DFT results

GGA-PBEsol predicts that LiCo2GaSe4 (#121) (remark: without LO-TO splitting) has a highest-frequency Γ mode without LO–TO splitting of 384 cm^-1.

r²SCAN gives Nb2TiSiC4 (#156) (remark: without LO-TO splitting) a highest-frequency Γ mode without LO–TO splitting of 733 cm^-1.

r²SCAN predicts that Hf2Sn (#139) (on the lattice of Ti2Sn) (remark: without LO-TO splitting) has a highest-frequency Γ mode without LO–TO splitting of 199 cm^-1.

r²SCAN predicts that SrPdH6 (R-3m) (remark: without LO-TO splitting) has a highest-frequency Γ mode without LO–TO splitting of 2036 cm^-1.

r²SCAN gives Cd4ZnSeTe4 (#119) (remark: without LO-TO splitting) a highest-frequency Γ mode without LO–TO splitting of 182 cm^-1.

GGA-PBEsol gives Y2InN (#166) (remark: without LO-TO splitting) a highest-frequency Γ mode without LO–TO splitting of 376 cm^-1.

r²SCAN gives RbAu2PSe4 (#23) (remark: without LO-TO splitting) a highest-frequency Γ mode without LO–TO splitting of 417 cm^-1.

PET-OMat-S (machine-learned potential) gives Zn2Cu (#129) (-1.2% biaxial strain in the (001) plane) (remark: without LO-TO splitting) a highest-frequency Γ mode without LO–TO splitting of 208 cm^-1.

GGA-PBEsol predicts that Zn2Ge2P3Sb (#5) (remark: without LO-TO splitting) has a highest-frequency Γ mode without LO–TO splitting of 366 cm^-1.

SevenNet-l3i5 (machine-learned potential) gives Ba2CaRuS6 (#87) (remark: without LO-TO splitting) a highest-frequency Γ mode without LO–TO splitting of 321 cm^-1.

SevenNet-l3i5 (machine-learned potential) predicts that Lu2B (Fm-3m) (remark: without LO-TO splitting) has a highest-frequency Γ mode without LO–TO splitting of 271 cm^-1.

GGA-PBEsol predicts that Zr4GaSnC2 (#187) (remark: without LO-TO splitting) has a highest-frequency Γ mode without LO–TO splitting of 578 cm^-1.

SevenNet-0 (machine-learned potential) gives LiInS2 (P-3m1) (remark: without LO-TO splitting) a highest-frequency Γ mode without LO–TO splitting of 266 cm^-1. Measurements on LiInS2 (Pna21) find a highest zone-centre phonon of 400.4 cm⁻¹ (single crystal, polarized infrared reflectivity fit).

GGA-PBEsol predicts that ZnPt2In (#25) (remark: without LO-TO splitting) has a highest-frequency Γ mode without LO–TO splitting of 196 cm^-1.

MACE-MPA-0 (machine-learned potential) predicts that Ag2ZnSiS3Se (Cm) (on the lattice of Ag2CdSiS3Se) (remark: without LO-TO splitting) has a highest-frequency Γ mode without LO–TO splitting of 416 cm^-1.

GGA-PBEsol predicts that InGaAl3As5 (Imm2) (remark: without LO-TO splitting) has a highest-frequency Γ mode without LO–TO splitting of 375 cm^-1.

PET-OMAD-S (machine-learned potential) gives Sn5Si7 (#8) (at 1.5 GPa) (remark: without LO-TO splitting) a highest-frequency Γ mode without LO–TO splitting of 477 cm^-1.

GGA-PBEsol gives ScInSSe (R3m) (remark: without LO-TO splitting) a highest-frequency Γ mode without LO–TO splitting of 293 cm^-1.

GGA-PBEsol gives GaAl2P2Sb (#119) (remark: without LO-TO splitting) a highest-frequency Γ mode without LO–TO splitting of 412 cm^-1.

vdW-DF3-opt2 predicts that hexagonal BN (+4.5% shear strain between [1-100] and [0001]) (remark: doubtful: the differences between the cells may be largely numerical noise or rounding; without LO-TO splitting) has a highest-frequency Γ mode without LO–TO splitting of 1348 cm^-1. In the lab, unstrained BN (hexagonal, AA' stacking, P63/mmc) shows a highest zone-centre phonon of 1367 cm⁻¹ (infrared spectroscopy).

HSE predicts that MnPd3 (Pm-3m) (on the lattice of MnNi3) (remark: without LO-TO splitting) has a highest-frequency Γ mode without LO–TO splitting of 370 cm^-1.

MACE-MPA-0 (machine-learned potential) gives AuNiSn (P4/nmm) (remark: without LO-TO splitting) a highest-frequency Γ mode without LO–TO splitting of 159 cm^-1.

r²SCAN predicts that Ir3Au (R-3m) (remark: without LO-TO splitting) has a highest-frequency Γ mode without LO–TO splitting of 202 cm^-1.

GGA-PBEsol gives SrLaNi2Sb2 (#164) (remark: without LO-TO splitting) a highest-frequency Γ mode without LO–TO splitting of 226 cm^-1.

MACE-MPA-0 (machine-learned potential) predicts that Hf3V3C5N (#123) (remark: without LO-TO splitting) has a highest-frequency Γ mode without LO–TO splitting of 693 cm^-1.

SevenNet-0 (machine-learned potential) gives NbNi2 (Cmcm) (-0.8% biaxial strain in the (001) plane) (remark: without LO-TO splitting) a highest-frequency Γ mode without LO–TO splitting of 242 cm^-1.

GGA-PBEsol gives Y6Co4NiPd (#139) (+2.4% uniaxial strain along [100]) (remark: without LO-TO splitting) a highest-frequency Γ mode without LO–TO splitting of 201 cm^-1.

HSE predicts that PdNiIn (P4/nmm) (remark: without LO-TO splitting) has a highest-frequency Γ mode without LO–TO splitting of 223 cm^-1.

PET-OMat-S (machine-learned potential) predicts that Ti2Au3Ag (#99) (remark: without LO-TO splitting) has a highest-frequency Γ mode without LO–TO splitting of 237 cm^-1.

LDA gives AgCd2InO4 (#121) (remark: without LO-TO splitting) a highest-frequency Γ mode without LO–TO splitting of 570 cm^-1.

HSE predicts that BeCdSeTe (#25) (+0.5% biaxial strain in the (100) plane) (remark: without LO-TO splitting) has a highest-frequency Γ mode without LO–TO splitting of 467 cm^-1.

r²SCAN predicts that MgMo2O4 (#227) (at 6 GPa) (remark: without LO-TO splitting) has a highest-frequency Γ mode without LO–TO splitting of 779 cm^-1.